NbPtSe2Te2 in P-3m1 by PBEsol+SOC => density of states within about 0.2 eV of the Fermi energy 0.466 states/eV per atom
MoSe2 in R-3m, No. 166, in the unit cell of SnSe2 by PBEsol+SOC => net magnetic moment μ 0.12 μB/atom
MnPd5 in Amm2, No. 38, +1.5% strain applied along the [100] axis by DFT (PBEsol) => net magnetic moment μ 0.00 μB/atom
C12H16Cl2AuN4O2 in P-1, No. 2 by r²SCAN+D3(BJ) => mean atomic volume 10.0 Å³/atom
AuAlTiSe4 in I-4, No. 82, in the unit cell of AgAlTiSe4 by DFT (r2SCAN) => median optical excitation energy 3.142 eV
C6H13ClN2 in Cmc21, No. 36, pressurized to 1 GPa by rVV10 => mean atomic volume 7.6 Å³/atom [measured: C6H13ClN2 (Cmc21) at ambient pressure: volume = 8.37 Å³/atom (120 K, diffraction)]
BiSbSe2Te in P3m1, No. 156 by HSE06+D3(BJ) => mean atomic volume 28.4 Å³/atom
pyrite-type PbO2 in Pa-3, No. 205 by DFT (LDA) => Voigt–Reuss–Hill shear modulus 60.79 GPa, Young's modulus E in the Hill approximation 161.0 GPa, elastic stiffness constant C11 218.3 GPa, elastic stiffness constant C12 120.2 GPa, elastic stiffness constant C44 70.16 GPa, VRH Poisson's ratio 0.325
RbBiS2 in R-3m by PET-OMat-S (machine-learned potential) => bulk modulus 38 GPa
Sn3Ge5S8 in Cm, No. 8, ordered, space group Cm, 12% unlike pairs by SOGGA (remark: doubtful: it includes the strain energy of another functional's geometry) => ΔE relative to the Cm ordered structure (25% unlike pairs) -0.022 meV per atom
HfWO5 in C2/m, No. 12, -0.5% strain applied along the [001] axis by HSE06@PBE => theoretical bandgap energy 3.75 eV
Nb11Ru in Immm, No. 71, +3% strain applied along the [010] axis by BEEF-vdW => density of states within about 0.4 eV of the Fermi energy 1.147 states/eV per atom
RuRhNi2Cu8 in I4/mmm, No. 139 by DFT (PBEsol) (remark: doubtful) => electron spin polarization in an energy window around EF -1.45 %
TaPd2Au in I4/mmm, No. 139, in the unit cell of TaPd2Cu by DFT (r2SCAN) => elastic stiffness constant C13 277.5 GPa, elastic stiffness constant C33 445.9 GPa, elastic stiffness constant C44 156.9 GPa, VRH Poisson's ratio 0.349, aggregate compressional wave velocity VP 5.333 km s⁻¹, speed of sound (shear waves, polycrystal) 2.567 km s⁻¹
MoPd3Si2 in P4/mmm, No. 123 by DFT (r2SCAN) => volumetric mass density 9.193 g/cm³, average nearest-neighbor distance 2.594 Å, lattice constant a 2.834 Å, cell length c 10.60 Å, average distance from the Pd site to the atoms in its nearest-neighbour shell 2.747 Å
Ru3PtAl4 in R-3m, No. 166 by DFT (r2SCAN) => formation energy from the elements -0.92 eV atom⁻¹
HfTi4C4P in I4/mmm, No. 139 by DFT (PBEsol) => formation energy from the elements -0.71 eV atom⁻¹
Fe5Co5PtNi in Imm2, No. 44, -0.5% (001) biaxial strain by EAM (force field) => energy relative to the unstrained structure 0.254 meV per atom, half-trace of the in-plane stress tensor (compression negative) -0.709 GPa
LaH2Br in R-3m, No. 166, in the unit cell of LaH2I by HSE06+D3(BJ) => theoretical direct gap Eg,dir 3.507 eV, reciprocal of the direction-averaged inverse hole effective mass 0.490 m_e
Tm3PbC in Pm-3m, No. 221 by DFT (LDA) => density of states within about 0.2 eV of the Fermi energy 3.918 states/eV per atom, electron spin polarization in an energy window around EF -96.89 %, largest atomic spin magnetic moment 1.540 μB
MnCo2Ga3 in P4/mmm by SevenNet-0 (machine-learned potential) (remark: doubtful: it relaxed to a cell whose proportions differ from the given one's by over 8%) => formation energy from the elements -0.23 eV atom⁻¹
Zr3TaIn2C2 in P3m1 by r²SCAN+rVV10 => formation energy from the elements -0.78 eV atom⁻¹
Ni4Mo3WO16 in C2, No. 5 by vdW-DF-cx (remark: doubtful: it includes the strain energy of another functional's geometry) => formation energy from the elements -1.75 eV atom⁻¹
Sn3P4 in P-43m, No. 215, +1.6% (111) biaxial strain by hybrid DFT (HSE06) => threshold energy for strong absorption (10 per micrometer) 2.202 eV, 589 nm reflectivity 35.02 %, 589 nm refractive index 3.859, extinction coefficient at 589 nm 0.378, 193 nm refractive index 1.542, extinction coefficient at 193 nm 2.629